Computed values

| Compound | Symmetry | System | Method | Remark | Result | measured |
|---|---|---|---|---|---|---|
| Sr2TiGeN4 | P4mm | - | DFT (r2SCAN) | - | formation energy -1.02 eV per atom | - |
| trigonal Li7F | P-3m1, trigonal | - | r2SCAN+rVV10 | - | magnetic moment 0.00 μB/atom | - |
| trigonal PbGeTeO6 | P312, trigonal | - | hybrid DFT (HSE06) | - | formation energy -1.30 eV per atom | - |
| Mg2SnO4 | Pbam | - | DFT (r2SCAN) | - | hole effective mass in the heaviest direction 3.98 m₀; splitting between the top two valence bands at the VBM 0.28 eV; minimum CB to CB+1 separation ΔE_min around the CBM 1.91 eV; closest approach in energy of the top valence band to the next lower band around the VBM 0.15 eV | - |
| rhombohedral TlTaF6 | R-3, rhombohedral | - | DFT (r2SCAN) | - | formation energy -3.21 eV per atom | - |
| cubic K2AgPBr6 | Fm-3m, cubic | - | hybrid DFT (HSE06) | - | theoretical band gap 0.92 eV | - |
| orthorhombic cesium aluminate (CsAlO2) | Immm, orthorhombic | - | DFT (r2SCAN) | without LO-TO splitting | top zone-centre optical mode 857 1/cm | - |
| rhombohedral CaMgTi2N4 | R-3m, rhombohedral | - | DFT (r2SCAN) | - | theoretical density 4.22 g cm⁻³; atomisation energy per atom 5.61 eV per atom | - |
| rhombohedral Na2Sr(CO3)2 | R3, rhombohedral | - | DFT (r2SCAN) | - | optical permittivity ε_opt 2.41; lowest optical phonon frequency 83 1/cm; maximum phonon frequency ω_max at Γ (with NAC) 1561 1/cm; Pekar factor 1/ε∞ − 1/ε_0 0.272 | - |
| orthorhombic Cs2LiVO4 | Pmn21, orthorhombic | - | r2SCAN+rVV10 | - | formation energy -2.46 eV per atom | - |
| monoclinic ZnGa2AsP2H3Se | P21, monoclinic | - | the Wannier-Mott model (on r2SCAN's masses and permittivity) | - | a_exc (Wannier-Mott) 28.3 Å; exciton binding energy Eb (Wannier–Mott model) 0.039 eV | - |
| YScRu4B4 | F222 | - | DFT (r2SCAN) | - | formation energy -0.57 eV per atom | - |
| trigonal Sr3Al4Si2 | P-3m1, trigonal | - | PBEsol with the coupling to phonons | - | Sommerfeld coefficient 16.17 mJ/(mol K²) | - |
| NaCl-type neodymium nitride | - | - | r2SCAN+rVV10 | - | theoretical density 7.70 g cm⁻³; energy relative to the most stable decomposition products -265 meV atom⁻¹ | density 7.7 g/cm³ (X-ray density) |
| cubic LiCaAuSn | F-43m, cubic | - | DFT (r2SCAN) | - | formation energy -0.67 eV per atom | - |
| tetragonal Tl2ZnGeTe4 | I-42m, tetragonal | - | r2SCAN+rVV10 | - | lowest zone-centre optical mode frequency 25 1/cm; maximum phonon frequency ω_max at Γ (with NAC) 233 1/cm | - |
| rhombohedral Zn3In2Te6 | R3, rhombohedral | - | derived from a calculation of effective masses (r2SCAN on HSE06+D3's structure, without spin-orbit coupling) | - | contrast in directionality between electrons and holes from r²SCAN 2.6 | - |
| Li2Au3Sn | P-3m1 | - | DFT (r2SCAN) | - | theoretical density 11.92 g cm⁻³; energy relative to the most stable decomposition products 8 meV atom⁻¹; atomisation energy per atom 3.20 eV per atom; density of states at the Fermi energy 0.25 per eV per atom | - |
| NaYCl4 | P2/c | - | r2SCAN+rVV10 | - | cell volume per atom 26.6 Å³/atom | - |
| triclinic PtS2Cl6 | P-1, triclinic | - | hybrid DFT (HSE06) | - | theoretical minimum direct energy gap 3.07 eV | - |
| trigonal Hf3Cd2B4 | P-3m1, trigonal | - | r2SCAN+rVV10 | - | magnetic moment 0.00 μB/atom | - |
| hexagonal CaC6 | P6/mmm, hexagonal | - | linear response in PBEsol | - | electron-phonon coupling strength 1.01 | CaC6 (R-3m): electron–phonon coupling constant 0.6 (by McMillan's formula, McMillan formula) |
| tetragonal Li2SrSnS4 | I-42m, tetragonal | - | DFT (r2SCAN) | without LO-TO splitting | top zone-centre optical mode 365 1/cm | - |
| cubic Ti3CdN | Pm-3m, cubic | - | DFT (r2SCAN) | - | bulk resistivity at room temperature 55.3 μΩ·cm | - |
| orthorhombic bismuth monobromide (BiBr) | Pnma, orthorhombic | - | r2SCAN+rVV10 | - | theoretical density 6.95 g cm⁻³; atomisation energy per atom 2.47 eV per atom | - |
| monoclinic NaLiBe2F6 | C2/c, monoclinic | - | r2SCAN, of the electrons alone, at long wavelengths | - | birefringence Δn 0.004; index of refraction (n) 1.379 | - |
| hexagonal boron oxide (B2O3) | P61, hexagonal | - | r2SCAN, of the electrons alone, at long wavelengths | - | index of refraction (n) 1.726; birefringence Δn 0.016 | B2O3 (amorphous): refractive index 1.456 (visible light, exact wavelength for index not clear); B2O3 (hexagonal, P3121): size of the birefringence 0.033 |
| hexagonal SrTl5 | P-62m, hexagonal | - | DFT (r2SCAN) | - | solar absorptance of a flat surface 25 %; plasmonic quality factor −ε1/ε2 at 532 nm 1.43; R(532 nm) 78 %; daylight transmittance at a film thickness of 10 nm 19 %; ΔR between polarizations at 532 nm 11 points; Ep,mid/Ep,max of the three principal plasma energies 0.97 | - |
| sinoite (disilicon dinitride oxide) | - | - | r2SCAN+D4 | - | cell volume per atom 11.8 Å³/atom | volume 11.76 Å³/atom (diffraction) |
| tetragonal LuB2C2 | P4/mbm, tetragonal | - | r2SCAN+rVV10 | - | formation energy -0.50 eV per atom | - |
| trigonal In2GaPS2 | P3m1, trigonal | - | r2SCAN+rVV10 | - | hole effective mass in the heaviest direction 2.16 m₀; splitting between the top two valence bands at the VBM 0.79 eV; minimum CB to CB+1 separation ΔE_min around the CBM 1.10 eV; closest approach in energy of the top valence band to the next lower band around the VBM 0.69 eV; larger of the average electron and hole effective masses 0.36 m₀ | - |
| cubic silver iodide (AgI) | Fm-3m, cubic | temperature: 300 | PET-MAD, anharmonic (SCPH), static frequency at 300 K (on a structure that the potential relaxed and DFT didn't) | - | static frequency of the lowest-lying zone-centre optic mode at room temperature by SCPH with a machine-learning interatomic potential 42 1/cm | - |